Calculations on InGaN$_{2}$ (R3m, No. 160) with PBE (remark: doubtful: the gap is so narrow that the bands may be crossed or inverted) yield a calculated band gap of 0.13 eV. Measurements on In0.5Ga0.5N (alloy, wurtzite, P63mc) find a band gap of 1.75 eV (film, 295 K, optical absorption).
Calculations on rock-salt SrS (Fm-3m) (+1% uniaxial strain along [001]) with PBEsol yield a harmonic average of the effective mass of holes over crystal directions of 0.504 m_e, an arithmetic mean of the Voigt and Reuss shear moduli of 34.12 GPa, a polycrystalline Young's modulus (Hill) of 83.86 GPa, an energy relative to the unstrained structure of 0.909 meV per atom and a uniaxial stress (+ tensile, − compressive) of 1.110 GPa.